When Al₅Pt₂Ti in I4/mmm (under uniaxial strain of +1.2% in the [100] direction) is calculated with HSE06, the atomic volume is 15.2 Å3/atom.
We ran PBEsol on Sc₃Se₂S in Immm and found that its atomic volume is 18.9 Å3/atom.
We ran WC on In₃Na in Pm3̄m and found that its atomic volume is 25.1 Å3/atom.
When Al3B4Sb5As2 in Imm2 is calculated with PET-OMAD-S (machine-learned potential), the atomic volume is 20.7 Å3/atom.
When rock-salt lanthanum nitride (at 9 gigapascals) is calculated with revTPSS, the atomic volume is 17.4 Å3/atom. In experiments on LaN (Fm-3m) at ambient pressure, the volume is 18.30 Å³/atom (diffraction).
When Al₃GaP₂As₂ in Cmm2 is calculated with SevenNet-l3i5 (machine-learned potential), the atomic volume is 22.1 Å3/atom.
When ZnHg3S2Se2 in Fmm2 is calculated with HSE06, the atomic volume is 26.0 Å3/atom.
When Cl (chlorine) in Cmce (under uniaxial strain of +0.75% in the [100] direction) is calculated with HSE06+D3, the atomic volume is 31.7 Å3/atom. When unstrained Cl (Cmce) is measured, the volume is 28.86 Å³/atom (113 K, diffraction).
We ran PET-OMAD-S (machine-learned potential) on Cu₂GeP₂ in I4̄2d and found that its atomic volume is 16.1 Å3/atom.
We ran PBEsol on Gd2S3-type yttrium(III) oxide (+0.8% isotropic strain within the (001) plane) and found that its atomic volume is 12.6 Å3/atom. Experimentally, unstrained Y2O3 (Ia-3) has a volume of 15.07 Å³/atom (298 K, diffraction).
When ZnTlSbBr₆ in P312 is calculated with PET-OMAD-S (machine-learned potential), the atomic volume is 33.3 Å3/atom.
We ran HSE06 on Sc₃Cu₃SiSe₈ in P4̄ and found that its atomic volume is 25.0 Å3/atom.